| Compound | Space group | System | Functional | Result | measured |
|---|---|---|---|---|---|
| (001) tetragonal rutile VO2 surface | - | 5.7 Å thick film | GGA-PBE | DOS within ~0.2 eV of EF 0.494 states/eV per atom; spin polarization near the Fermi level 99.10 %; largest atomic spin magnetic moment 0.857 μ_B | - |
| (11-20) rhombohedral AsP surface | R3m | 16.3 Å thick film | MACE-MPA-0+D3(BJ) (machine-learned potential) | surface energy γ 0.8 J/m2 | - |
| monoclinic In2Sc3AlN6 | Cm | - | RPBE | me* 0.32 m₀ | - |
| rhombohedral Cd5SSe2Te2 | R3m | - | Stillinger-Weber (force field) | volume per atom 29 Å³ per atom | - |
| monoclinic AlInGaAs3 | Cc | - | HSE06 hybrid DFT | calculated band gap 1.5 eV | - |
| Hf2SSe3 | Pm | sheet, 2 layers | rev-vdW-DF2 | calculated band gap 0.5 eV | bulk Hf2SSe3 (alloy, P-3m1): band gap 1.35 eV (300 K, optical absorption edge) |
| monoclinic TaWS2Te2 | Cm | 2D sheet, 1 ML | r2SCAN+D3(BJ) | calculated band gap 0.0 eV | - |
| tetragonal SnPbS2 | P4/mmm | - | GGA-PBEsol | volumetric mass density 6.580 g/cm^3; mean nearest-neighbour distance 2.908 Å; average distance d_avg from Pb to the 6 nearest atoms 2.909 Å; average distance d_avg from Sn to the 6 nearest atoms 2.909 Å | SnPbS2 (teallite, Pnma): density 6.36 g/cm³ |
| rhombohedral In3GaO6 | R3 | neutral O vacancy (site 2 of 2), 40-atom simulation cell, with respect to the elemental phases | GGA-PBEsol | formation energy E_f 4.1 eV | - |
| (010) monoclinic Cd3ZnTe4 surface | Cm | 9.0 Å thick film | r2SCAN meta-GGA | VBM depth below vacuum 5.6 eV | - |
| rhombohedral Sb2Te3 | R-3m | 2D sheet, 3 ML | PBE+D3(BJ) | cleaving energy 0.5 J/m2 | - |
| (11-20) hexagonal KHgSb surface | P63/mmc | 4.8 Å thick film | GGA-PBE | VBM depth below vacuum 3.3 eV | - |